SrTi2B2O7 in R32, No. 155 by DFT (PBEsol) -> heat of formation -2.69 eV/atom
TiSi3O8 in Immm, No. 71 by DFT (PBEsol) -> heat of formation -2.84 eV/atom
cobalt monoboride (CoB) in Cmcm, No. 63 by SevenNet-l3i5 (machine-learned potential) -> heat of formation -0.41 eV/atom
Al4NiAg3 in R-3m, No. 166 by r2SCAN meta-GGA (remark: doubtful: it includes the strain energy of another functional's geometry) -> heat of formation -0.05 eV/atom
Li3In2 in R-3m, No. 166 by DFT-LDA (remark: doubtful: it includes the strain energy of another functional's geometry) -> heat of formation -0.37 eV/atom; vs experiment: formation enthalpy = -130.5 kJ/mol (298 K, solution calorimetry in liquid tin)
C14 ZrMn2 by PET-OMat-S (machine-learned potential) -> heat of formation -0.24 eV/atom; vs experiment: formation enthalpy = -66.6 kJ/mol, or -0.2301 eV/atom (high-temperature drop calorimetry)
Na2CdSiO4 in Pmm2, No. 25 by DFT (PBEsol) -> heat of formation -1.67 eV/atom
HfZrS2Se2 in Cm, sheet, 1 layer by DFT-LDA (remark: doubtful: it includes the strain energy of another functional's geometry) -> heat of formation -1.47 eV/atom
CrB-type strontium monosilicide in Cmcm, No. 63 by SevenNet-l3i5 (machine-learned potential) -> heat of formation -0.47 eV/atom; vs experiment: formation enthalpy = -103.4 kJ/mol (powder, 298 K, Knudsen effusion mass spectrometry and weight loss)
HfCoGa in P-62m by PET-OMat-S (machine-learned potential) -> heat of formation -0.55 eV/atom
sinoite (disilicon dinitride oxide) by PBE+D3(BJ) (remark: doubtful: it includes the strain energy of another functional's geometry) -> heat of formation -1.69 eV/atom; vs experiment: formation enthalpy = -887.5 kJ/mol (sinoite, 298.15 K)
ordered Al0.25Ga0.75H3 in R-3m, No. 166 by DFT (PBEsol) -> heat of formation 0.15 eV/atom
RuNi6Al7 in P4/mmm, No. 123 by MS2 (remark: doubtful: it includes the strain energy of another functional's geometry) -> heat of formation -0.65 eV/atom
In4AlP5 in I-4 by PBE+D3(BJ) (remark: doubtful: it includes the strain energy of another functional's geometry) -> heat of formation -0.28 eV/atom
TiNbC2 in R-3m by DFT (PBE) (remark: doubtful: it includes the strain energy of another functional's geometry) -> heat of formation -0.77 eV/atom
Ba4Ta2O9 in P63/m by DFT (PBE) (remark: doubtful: it includes the strain energy of another functional's geometry) -> heat of formation -3.00 eV/atom
Co4Cu5Si3 in P-43m, No. 215 by MACE-MPA-0 (machine-learned potential) -> heat of formation 0.18 eV/atom
CaSiTe3 in R3m, No. 160, 2D slab, 1-layer-thick film by r2SCAN+rVV10 (remark: doubtful: it includes the strain energy of another functional's geometry) -> heat of formation -0.41 eV/atom
WMoSTe3 in Pmc2_1, No. 26 by DFT (PBEsol) (remark: doubtful: it includes the strain energy of another functional's geometry) -> heat of formation -0.37 eV/atom
ordered Rb0.5K0.5Ba3 in P-6m2, No. 187 by r2SCAN+D4 (remark: doubtful: it includes the strain energy of another functional's geometry) -> heat of formation 0.13 eV/atom
cubic potassium hexabromoplatinate(IV) in Fm-3m, No. 225 by SCAN (remark: doubtful: it includes the strain energy of another functional's geometry) -> heat of formation -1.29 eV/atom; vs experiment: formation enthalpy = -1021.3 kJ/mol (298 K)
AgAuCuSn in P3m1, No. 156 by PET-OMAD-S (machine-learned potential) -> heat of formation 0.06 eV/atom
ordered TaAs0.5P0.5 in Imm2, No. 44 by DFT (PBE) -> heat of formation -0.73 eV/atom
rock-salt potassium hydride by rev-vdW-DF2 (remark: doubtful: it includes the strain energy of another functional's geometry) -> heat of formation -0.27 eV/atom; vs experiment: formation enthalpy = -57.9 kJ/mol, or -0.3 eV/atom (NaCl type, 298 K)